* intermetallic CaMg₂Pb (space group P4/mmm), at the lattice parameters of SrMg₂Pb: PBEsol average DOS within approximately ±0.2 eV of the Fermi level 0.505 states/eV per atom, mean magnitude of the group velocity on the Fermi surface 6.692 10⁵ m/s
* silver gold antimonide Ag₃Au₃Sb₂ (space group R3m), at 16 GPa: PBE+D3(BJ) average DOS within approximately ±0.2 eV of the Fermi level 0.386 states/eV per atom
* CoTi2 (space group Fm-3m): r2SCAN average DOS within approximately ±0.2 eV of the Fermi level 0.885 states/eV per atom
* HfTe2 (space group P-3m1): vdW-DF-C09 average DOS within approximately ±0.2 eV of the Fermi level 0.282 states/eV per atom, mean magnitude of the group velocity on the Fermi surface 5.120 10⁵ m/s, direction-averaged ω_p 2.798 eV, c-axis Drude plasma frequency 1.912 eV, direction-averaged ρλ 36.13 10⁻¹⁶ Ω m², in-plane ρ_0 × λ (⊥ c) 28.77 10⁻¹⁶ Ω m²
* tetrataenite (NiFe), (001)-plane biaxial strain: +0.5%: PW91 average DOS within approximately ±0.2 eV of the Fermi level 0.639 states/eV per atom, mean magnitude of the group velocity on the Fermi surface 4.501 10⁵ m/s, spin polarisation of the electronic states near the Fermi level -45.95 %, largest local magnetic moment (spin contribution) 2.677 Bohr magnetons [experiment: unstrained NiFe (alloy, Fm-3m): ordered moment 2.6 μB (for Fe, neutron diffuse scattering)]
* strontium zirconium niobium oxide Sr₂ZrNbO₆ (space group P4/mmm), at 3 GPa: PBEsol average DOS within approximately ±0.2 eV of the Fermi level 0.206 states/eV per atom
* CaFeCO₂ (space group P4/mmm), at the lattice parameters of SrFeCO₂: LAK average DOS within approximately ±0.2 eV of the Fermi level 0.174 states/eV per atom, spin polarisation of the electronic states near the Fermi level 34.05 %, largest local magnetic moment (spin contribution) 3.139 Bohr magnetons
* 1H-CaAlSi: PW91 average DOS within approximately ±0.2 eV of the Fermi level 0.352 states/eV per atom, mean magnitude of the group velocity on the Fermi surface 6.428 10⁵ m/s
* intermetallic TiCu (space group P-6m2), (0001)-plane biaxial strain: -0.8%: WC average DOS within approximately ±0.2 eV of the Fermi level 1.033 states/eV per atom, mean magnitude of the group velocity on the Fermi surface 3.019 10⁵ m/s
* alpha-Zr (space group P63/mmc): r2SCAN average DOS within approximately ±0.2 eV of the Fermi level 0.844 states/eV per atom, mean magnitude of the group velocity on the Fermi surface 3.419 10⁵ m/s
* intermetallic W₂Ga₃ (space group P4/m): PBE average DOS within approximately ±0.2 eV of the Fermi level 0.492 states/eV per atom
* TaNbCN (space group P3m1), (0001)-plane biaxial strain: +1.2%: PBEsol average DOS within approximately ±0.2 eV of the Fermi level 0.426 states/eV per atom, mean magnitude of the group velocity on the Fermi surface 4.587 10⁵ m/s, E_strain 6.452 meV/atom, average of the two in-plane principal stresses (tension taken as positive) 7.951 GPa
* CuCo3 (space group R-3m): AM05 average DOS within approximately ±0.2 eV of the Fermi level 1.008 states/eV per atom, mean magnitude of the group velocity on the Fermi surface 3.008 10⁵ m/s, spin polarisation of the electronic states near the Fermi level -69.06 %, largest local magnetic moment (spin contribution) 1.745 Bohr magnetons
* SnWSe4 (space group P2/m), at 4 GPa: TPSS average DOS within approximately ±0.2 eV of the Fermi level 0.397 states/eV per atom
* face-centered cubic Rh: LDA average DOS within approximately ±0.2 eV of the Fermi level 1.217 states/eV per atom, mean magnitude of the group velocity on the Fermi surface 6.430 10⁵ m/s, Voigt–Reuss–Hill shear modulus 184.0 GPa, isotropic Young's modulus in the Voigt–Reuss–Hill (VRH) scheme 462.8 GPa, elastic tensor component C11 502.1 GPa, elastic tensor component C12 226.3 GPa [experiment: shear modulus 153 GPa, Young's modulus 386.4 GPa (298 K), C11 413 GPa (single crystal), C12 193.5 GPa (single crystal, 300 K)]
* NbSTe (space group P6₃mc): SCAN average DOS within approximately ±0.2 eV of the Fermi level 1.054 states/eV per atom
* Hf2CoNi3Si4 (space group C222): LAK average DOS within approximately ±0.2 eV of the Fermi level 0.393 states/eV per atom, spin polarisation of the electronic states near the Fermi level -2.36 %, largest local magnetic moment (spin contribution) 1.166 Bohr magnetons
* HfWSiPd (space group Pmmm), at 2.5 GPa: AM05 average DOS within approximately ±0.2 eV of the Fermi level 0.562 states/eV per atom
* PdCoOSe (space group R3m), on the lattice of PdCoOTe: PBEsol average DOS within approximately ±0.2 eV of the Fermi level 0.845 states/eV per atom, mean magnitude of the group velocity on the Fermi surface 2.140 10⁵ m/s, spin polarisation of the electronic states near the Fermi level -39.61 %, largest local magnetic moment (spin contribution) 2.019 Bohr magnetons
* intermetallic PdNi₃Ag₂Sn₂ (space group Pm), (010)-plane biaxial strain: +1.5%: LDA average DOS within approximately ±0.2 eV of the Fermi level 0.597 states/eV per atom
* intermetallic TaWMo₂ (space group P2/m), ε_biax = +2% in the (001) plane, all other strains zero: r2SCAN average DOS within approximately ±0.2 eV of the Fermi level 0.396 states/eV per atom, mean magnitude of the group velocity on the Fermi surface 7.280 10⁵ m/s
* lead germanide PbGe₇ (space group P3m1), +1% [0001] uniaxial strain: AM05+SOC average DOS within approximately ±0.2 eV of the Fermi level 0.153 states/eV per atom
* zirconium hafnium nitride Zr₂HfN₃ (space group Immm): PBE average DOS within approximately ±0.2 eV of the Fermi level 0.328 states/eV per atom, direction-averaged ω_p 7.953 eV, direction-averaged ρλ 7.510 10⁻¹⁶ Ω m²
* bismuth vanadium selenide BiVSe₄ (space group P-6m2): PBE+D3(BJ) average DOS within approximately ±0.2 eV of the Fermi level 0.560 states/eV per atom, spin polarisation of the electronic states near the Fermi level -10.73 %, largest local magnetic moment (spin contribution) 1.023 Bohr magnetons